First-principles data

Fe₆Al₂SnSi₃ in #156; PET-OMat-S (machine-learned potential); bulk modulus K: 159 GPa
rhombohedral perovskite KNbO₃; PET-MAD-S 1.6 (machine-learned potential) (remark: without LO-TO splitting); highest-frequency Γ mode without LO–TO splitting: 568 cm-1 [experiment: highest zone-centre phonon 600 cm⁻¹ (A1(TO) frequency)]
zinc-blende GaN, uniaxial ε_[001] = +2.25%, ε⊥ = 0; LDA; average electronic part of the relative permittivity: 6.333; static refractive index n(0) averaged over directions: 2.517 [experiment: unstrained GaN (sphalerite, F-43m): refractive index 2.3 (298 K, average between LO phonon and gap (n infinity)); unstrained GaN (zinc blende, F-43m): electronic permittivity 5.35 (single crystal, 300 K)]
RbLuAsI in #160; SCAN (remark: doubtful); hole effective mass (harmonic mean over directions): 0.955 mₑ
Ge₃Si₃N₈ in #174, (0001)-plane biaxial strain: +1%; PBE; lattice constant a: 7.970 Å; unit-cell edge length c: 3.005 Å; D_calc: 4.161 g/cm^3; mean NN distance: 1.785 Å; distance from nitrogen to the closest atom in its first coordination shell: 1.754 Å; longest N bond length in the first coordination shell: 1.885 Å
In2ClBr in P4/mmm; PBE (remark: without LO-TO splitting); highest-frequency Γ mode without LO–TO splitting: 126 cm-1
w-InN; PBEsol; formation enthalpy: -0.03 eV per atom [experiment: formation enthalpy -4.2 kcal/mol, or -0.0911 eV/atom (298 K)]
BaSr₂O₃ in #164; AM05 (remark: doubtful); hole effective mass (harmonic mean over directions): 1.134 mₑ
TlAl₂ in #164; PBE; frequency of the lowest Γ-point optical mode (negative values denote imaginary frequencies): 20.24 cm-1
TiSiO4 in Cmmm; GW (G₀W₀@LDA); calculated energy gap: 2.87 eV
K₃Re₂OBr₁₀ in #139, -1% [001] uniaxial strain; PBEsol; largest atomic spin magnetic moment: 1.101 μB; energy relative to the unstrained structure: 0.096 meV atom⁻¹; σ (uniaxial, tension positive): -0.144 GPa
Zr₂SnPtSe₈, ultrathin sheet; revPBE; calculated energy gap: 0.45 eV
alpha-LiH₂N in #82, at p = 2 GPa; PBEsol; hole effective mass (harmonic mean over directions): 3.607 mₑ
InGaO₃ in #194, (0001)-plane biaxial strain: -1.6%; r2SCAN; CBM effective mass: 0.23 mₑ
nitratine (NaNO₃), (0001)-plane biaxial strain: -3%; PBE+D3 (remark: without LO-TO splitting); highest-frequency Γ mode without LO–TO splitting: 1350 cm-1 [experiment: NaNO3 (R-3c): highest zone-centre phonon 1384 cm⁻¹ (powder, film, micro-Raman)]
Pt₄AgLiIn₂ in #123; PBE; volume per atom: 16.6 Å³/atom